Simulation summary

According to r2SCAN+rVV10, Na₃VS₄ (space group No. 114) has a density of 2.41 g/cm³, an energy above competing phases of 19 meV/atom and a cohesive energy of 3.80 eV/atom.
According to PBE, Th₂AsI₂ (space group No. 166) has an energy of formation of -1.3 eV/atom.
At the DD-r2SCANH with spin-orbit coupling level, SiTeS (space group No. 148) shows a theoretical band gap of 3.5 eV.
According to PBE, HoIrB2 (space group Pnma) has a shear modulus of 105 GPa and a Young's modulus of 268 GPa.
According to r2SCAN+rVV10, LiFeScS₃ (space group No. 12) has a theoretical least direct gap of 0.59 eV.
According to HSE06, K2PtI4Cl2 (space group I4/mmm) has a theoretical least direct gap of 1.44 eV.
At the r²SCAN level, SrAgGe (space group P63/mmc) shows a shear modulus of 24 GPa and a Young's modulus of 63 GPa.
According to PBE, FeTa₃O₂ (space group No. 63) (spin-unpolarized) has a density of 14.12 g/cm³, a cohesive energy of 6.85 eV/atom and a states at Fermi level of 0.60 per eV per atom.
At the r²SCAN level, NaClF₂ (space group No. 152) shows a bulk modulus of 24 GPa.
According to HSE06, Na₂O (space group No. 139) has a theoretical least direct gap of 3.21 eV.
Experimentally, Tl2MnSnTe4 (I-42m) has a volume of 31.72 Å³/atom (175 K, diffraction). At the r²SCAN level, Tl2MnSnTe4 (space group I-42m) shows a volume of 33 Å³/atom.
Experiment gives V6O13 (C2/m) a formation enthalpy of -1062 kcal/mol (298 K). According to r²SCAN, V₆O₁₃ (space group No. 12) has an energy of formation of -2.6 eV/atom.